Computed values

Co2NiPt7Pd2 [I4mm] by EAM (force field) → elastic Debye temperature θD 275.8 K
Ta₄AlS₈ [F4̄3m, cubic] by SevenNet-l3i5 (machine-learned potential) → incompressibility 80 GPa
Zr₃GeO₈ [I4̄2m, tetragonal], Au incorporated on the Zr sublattice (Au(Zr)) (8-fold site), 1 in 6 by vdW-DF2 → net spin magnetic moment per cell 1 μB, max. atomic spin moment ms 0.332 μB
MnCo₂Al [P4/mmm, tetragonal], Cd incorporated on the Al sublattice (Cd(Al)), 1 in 8 by DFT (PBEsol) → a-axis length 3.980 Å, c 2.855 Å, average distance from the impurity site to the 8 nearest atoms 2.522 Å, volumetric strain based on volume per atom 1.590 %
Au₅Ag₂Cu [I4/mmm, tetragonal], (100) face, 4.0 Å film by hybrid DFT (HSE06) → near-Fermi-level density of states (DOS, window half-width ≈ 0.2 eV) 0.265 states/eV per atom
silver sulfide [Cmcm, orthorhombic], Hg incorporated on the Ag sublattice (Hg(Ag)) (6-fold site), 1 in 16 by optB88-vdW → computed E_LUMO − E_HOMO 0.000 eV
Ag9Zn2Ga [P4/mmm], neutral Zn vacancy, 24-atom cell, from the pure elements by r²SCAN+D4 → defect formation energy 0.7 eV
Ca₃CuN₂O [P4/mmm, tetragonal], (110) face, 9.8 Å film by hybrid DFT (HSE06) → WF 3.4 eV
Ti₂Pd₃ [Cmcm, orthorhombic], (010) face, 9.4 Å film by PET-OMat-S (machine-learned potential) (remark: doubtful) → surface energy 1.5 J m⁻²
FeCo₅Ni₆ [Immm, orthorhombic] by PET-OMat-S (machine-learned potential) → heat of formation 0.0 eV/atom
Sc₂PtSn [P4/mmm, tetragonal], (110) face, 9.3 Å film by optPBE-vdW → WF 3.9 eV
SiO2 [C2/m] by rigid-ion Morse (force field) → mean atomic volume 9 Å³ per atom [measured: SiO2 (P3221): volume 12.58 Å³/atom (298 K, diffraction)]
Mg₂HfPt₃ [P3̄m1, trigonal], neutral Pt-on-Hf antisite defect (Pt(Hf)), 36-atom cell by vdW-DF-C09 → near-Fermi-level density of states (DOS, window half-width ≈ 0.4 eV) 0.445 states/eV per atom
WMoSiGe3 [Amm2], Zn substituting for Ge (next to 2 Ge, 3 Mo, 3 Si and 2 W), 1 in 18 by hybrid DFT (HSE06) → near-Fermi-level density of states (DOS, window half-width ≈ 0.4 eV) 0.212 states/eV per atom
Y₅Bi₄Se [I4/m, tetragonal], (100) face, 9.7 Å film by DFT (PBEsol) → surface energy 0.8 J m⁻²
ZnBi₂MnO₆ [R3, rhombohedral], neutral Bi vacancy (V(Bi)) (site 2 of 2), 30-atom cell by evGW0@r²SCAN (remark: doubtful) → computed largest energy gap near the Fermi level 0.891 eV
ordered Cd₀.₄Zn₀.₆S₀.₄Se₀.₆ [Imm2, orthorhombic] by PET-OMAD-S+D3(BJ) (machine-learned potential) → incompressibility 67 GPa
ε-ditungsten carbide, Pb incorporated on the W sublattice (Pb(W)), 1 in 18 by rev-vdW-DF2 → near-Fermi-level density of states (DOS, window half-width ≈ 0.4 eV) 0.514 states/eV per atom
ZrOTe [P4/nmm, tetragonal] by r²SCAN+rVV10 → computed direct band gap 1.129 eV
Ag6ZnGa5 [C2/m], (010) surface, 4.4 Å film by DFT (r2SCAN) → surface energy 0.9 J m⁻²
IrO2 [P42/mnm], V substituting for Ir, 1 in 8 by hybrid DFT (HSE06) → max. atomic spin moment ms 1.070 μB
Pb7S2Se2Te3 [P-1], (100) surface, 8.9 Å film by DFT (r2SCAN) → IP 4.8 eV
Nb6PtGa [I4/mmm], (100) surface, 9.5 Å film by HSE12s (remark: doubtful: it includes the strain energy of another functional's geometry) → surface energy 2.2 J m⁻²
Sc₆ZrS₈ [Fm3̄m, cubic], neutral Zr-on-S antisite defect (Zr(S)) (5-fold site), 30-atom cell, from the pure elements by r²SCAN+SOC (remark: doubtful: it includes the strain energy of another functional's geometry) → defect formation energy 4.0 eV
α-Y₂NCl₃ by DFT (PBEsol) → heat of formation -2.2 eV/atom
Sc₂PBi [R3m, rhombohedral] by N12 → near-Fermi-level density of states (DOS, window half-width ≈ 0.4 eV) 0.705 states/eV per atom
EuIrAl₄Si₂ [P4/mmm, tetragonal], Zr incorporated on the Eu sublattice (Zr(Eu)), 1 in 4 by hybrid DFT (HSE06) → near-Fermi-level density of states (DOS, window half-width ≈ 0.4 eV) 0.209 states/eV per atom, spin polarisation near the Fermi level 4.07 %, net spin magnetic moment per cell 20.88 μB, max. atomic spin moment ms 6.946 μB
Ra₂AuO₃, film with its surfaces parallel to the (001) planes, about 13 Å thick (on the ordered crystal's own axes), with Ba for the outermost Ra by hybrid DFT (HSE06) → near-Fermi-level density of states (DOS, window half-width ≈ 0.2 eV) 0.059 states/eV per atom
ordered In₀.₂₅Al₀.₇₅N [P2₁, monoclinic], neutral Al-on-In antisite defect (Al(In)), 32-atom cell, from the pure elements by hybrid DFT (HSE06) → defect formation energy -3.1 eV
Pb₆STe₅ [P3̄m1, trigonal] by optPBE-vdW → hole effective mass (harmonic mean over directions) 0.136 m₀
Zr₄VCN₄ [I4mm, tetragonal], (110) face, 6.8 Å film by hybrid DFT (HSE06) → WF 2.4 eV
WRhPt [I4mm, tetragonal], (110) face, 9.7 Å film by vdW-DF2 → WF 5.2 eV